Calculated properties

vdW-DF run on 2H-tungsten disulphide finished: volume = 19.8 Å³/atom [experiment: volume 17.68 Å³/atom (diffraction)]
DFT-r2SCAN run on Mg4VPAs6 in Cm finished: volume = 24.7 Å³/atom